Crystal	Space group	experiment	Method	Result
orthorhombic Tb₂Pt₃Ge₅	Cmc2₁, orthorhombic	-	r²SCAN+rVV10	formation energy -0.84 eV/atom
B-niobia	C2/c, monoclinic	Nb2O5 (P2/m): shear modulus = 58.5 GPa (polycrystal, 295 K, sonic resonance); Nb2O5 (phase not stated): Young's modulus = 150 GPa (ceramic, 293 K, hot pressed, approximate)	DFT-r2SCAN	shear modulus 64 GPa; Young's modulus 162 GPa
tetragonal dicesium manganese tetrachloride (Cs₂MnCl₄)	I4/mmm, tetragonal	-	r²SCAN+U+rVV10	computed band gap 4.66 eV
hexagonal MgAuZn₂	P6₃mc, hexagonal	-	DFT-PBEsol	volume 16.7 Å³/atom
B1 scandium(III) nitride	-	-	r²SCAN+rVV10	magnetic moment 0.00 μB/atom
BiSb3Te6	R-3m	-	r²SCAN+D4	magnetic moment 0.00 μB/atom
SrAl2S4	Cccm	-	PBEsol ΔSCF, scaled to measurement	estimated energy of Ce³⁺'s lowest 4f-5d absorption 3.28 eV
Bi7PtSb24Se48	P1	-	r²SCAN+rVV10	density 6.13 g/cm³; energy above competing phases 42 meV/atom; cohesive energy 3.05 eV/atom; states at Fermi level 0.15 per eV per atom